Simulation summary

HfTi2V3N6 (space group C2/m, monoclinic), -2% [001] uniaxial strain by LDA → calculated band-gap energy 0.00 eV
W3Cr3Ga2 (space group Pmm2, orthorhombic), using the V3Cr3Ga2 cell parameters by GGA-PBE → calculated band-gap energy 0.00 eV
Na4BaS2Cl2 (space group P4/mmm, tetragonal) by PW91 → calculated band-gap energy 2.39 eV
Pb2ZrNbO6 (space group P4mm) by AM05 → calculated band-gap energy 0.00 eV
Ag2CuSn (space group Pmm2, orthorhombic), at a pressure of 5 GPa by GGA-PBE → calculated band-gap energy 0.00 eV
Cd2HgZnS4 (space group P3m1, trigonal), (0001) biaxial strain, ε = +0.8% by HSE06@PBE → calculated band-gap energy 1.58 eV
Ir2PdNiSi4 (space group Pm) by GGA-PBEsol → calculated band-gap energy 0.00 eV
Ba2Hf2O5S (space group I4/mmm, tetragonal) by HSE06@PBE → calculated band-gap energy 3.46 eV
Sr4ZrTi3O12 (space group Pmmm, orthorhombic), at a pressure of 2 GPa by HSE06 → calculated band-gap energy 3.57 eV
tetragonal NaTaO3 (space group P4/mbm, tetragonal) by HSE06@PBE → calculated band-gap energy 4.13 eV; vs experiment: NaTaO3 (perovskite): band gap = 4.0 eV (undoped photocatalyst)
SnS2 (space group Fd-3m, cubic) by HSE06 → calculated band-gap energy 1.89 eV; vs experiment: SnS2 (P-3m1): band gap = 2.28 eV (single crystal, XPS and inverse photoemission)
IrCo (space group P6_3/mmc, hexagonal) by GGA-PBE (remark: not the ground state) → calculated band-gap energy 0.00 eV
Zn8S7Se (space group P3m1) by HSE06@PBE → calculated band-gap energy 2.73 eV
Sn2HfZrO6 (space group R3m, rhombohedral) by GW (G0W0@PBE) → calculated band-gap energy 3.57 eV
Ti4RhAl7 (space group Pmmm) by GGA-PBEsol → calculated band-gap energy 0.00 eV
Fe2CoPd (space group P4/mmm, tetragonal), (001) biaxial strain, ε = -3% by GGA-PBE → calculated band-gap energy 0.00 eV
CdMgSTe (space group R3m), +2% biaxial strain in the (10-10) plane by HSE06@PBE → calculated band-gap energy 1.22 eV
VNbTi2Si4 (space group Pmmm, orthorhombic), at a pressure of 2.5 GPa by vdW-DF-cx → calculated band-gap energy 0.00 eV
TiTaN2 (space group P3m1), on the lattice of TiWN2 by GGA-PBEsol → calculated band-gap energy 0.00 eV
Ge2Si (space group P3m1, trigonal) by GGA-PBEsol → calculated band-gap energy 0.34 eV
MgZn3O4 (space group Pm, monoclinic) by GGA-PBE → calculated band-gap energy 1.27 eV; vs experiment: Mg0.25Zn0.75O (alloy, wurtzite, P63mc): band gap = 3.8 eV (film, 300 K, optical absorption)
TaWSe4 (space group P-6m2, hexagonal) by r2SCAN+D3(BJ) → calculated band-gap energy 0.00 eV
Li2TaTe2 (space group P-4m2, tetragonal) by GGA-PBEsol → calculated band-gap energy 0.00 eV
CsSrCl3 (space group Cm, monoclinic) by GW (G0W0@PBE) → calculated band-gap energy 7.59 eV
Bi2SbGaTe6 (space group Cm, monoclinic), (100) biaxial strain, ε = -1.5% by LDA → calculated band-gap energy 0.00 eV
MnFeCo4Ni2 (space group P3m1, trigonal), under biaxial strain of +2% in the (0001) plane, other dimensions fixed by LDA → calculated band-gap energy 0.00 eV
CdZn9 (space group Amm2, orthorhombic) by LDA → calculated band-gap energy 0.00 eV
1T-HfS2 by GW (G0W0@PBEsol) → calculated band-gap energy 1.73 eV; vs experiment: band gap = 1.96 eV (1T octahedral layered)
Ba2PbSn3O9 (space group P4/mmm, tetragonal), at a pressure of 5 GPa by GGA-PBE → calculated band-gap energy 1.06 eV
ZrTiS3Se (space group P3m1) by r2SCAN+rVV10 → calculated band-gap energy 0.24 eV
LiCuS2 (space group Pnnm), -4.5% biaxial strain in the (010) plane by PBEsol+D3(BJ) → calculated band-gap energy 0.50 eV
SnGe2O6 (space group C2, monoclinic) by TPSS → calculated band-gap energy 2.65 eV